Calculations on TcReB4 in Pmmn with r2SCAN meta-GGA yield a shear modulus of 277 GPa and a Young's modulus of 653 GPa. With r2SCAN meta-GGA, we obtain for epsilon-SnCu3 in Pmmn a shear modulus of 45 GPa and a Young's modulus of 121 GPa. Experiment gives it a shear modulus of 41.69 GPa (293 K, from Young's modulus and Poisson's ratio measured in compression) and a Young's modulus of 108.3 GPa (293 K, static compression test). With r2SCAN meta-GGA, we obtain for iron monoaluminide in P4/mmm a shear modulus of 57 GPa and a Young's modulus of 146 GPa. In the lab, FeAl (ordered bcc, Pm-3m) shows a Young's modulus of 263 GPa. Calculations on zinc germanium nitride in I-42d with r2SCAN meta-GGA yield a shear modulus of 103 GPa and a Young's modulus of 261 GPa. Calculations on Sr8Mg2NiPt in Imm2 with r2SCAN meta-GGA yield a shear modulus of 10 GPa and a Young's modulus of 26 GPa. With r2SCAN meta-GGA, we obtain for MgTa2O4 in Pbcn a shear modulus of 116 GPa and a Young's modulus of 286 GPa. With r²SCAN+rVV10, we obtain for Ta5RhO14 in P-1 a shear modulus of 86 GPa and a Young's modulus of 220 GPa. Calculations on Zr3GaN2 in P6_3/mmc with r2SCAN meta-GGA yield a shear modulus of 114 GPa and a Young's modulus of 282 GPa. Calculations on Mg49Ge17Bi6Sb4 in F-43m with r2SCAN meta-GGA yield a shear modulus of 34 GPa and a Young's modulus of 83 GPa. Calculations on BiCu3La3Sb3 in R3c with r2SCAN meta-GGA yield a shear modulus of 48 GPa and a Young's modulus of 117 GPa. Calculations on NiCo2MnNb2Sb3 in Imm2 with r2SCAN meta-GGA yield a shear modulus of 74 GPa and a Young's modulus of 190 GPa. With r²SCAN+U, we obtain for Mo6ScSm7O30 in R-3 a shear modulus of 64 GPa and a Young's modulus of 166 GPa. Calculations on Sc8C3P4 in R-3m with r2SCAN meta-GGA yield a shear modulus of 59 GPa and a Young's modulus of 151 GPa. Calculations on YNiSb in P63mc with r2SCAN meta-GGA yield a shear modulus of 60 GPa and a Young's modulus of 150 GPa. Calculations on Ir3B2 in R-3c with r2SCAN meta-GGA yield a shear modulus of 78 GPa and a Young's modulus of 215 GPa. Calculations on Ru8Ga4Sn9 in C2/c with r2SCAN meta-GGA yield a shear modulus of 74 GPa and a Young's modulus of 190 GPa.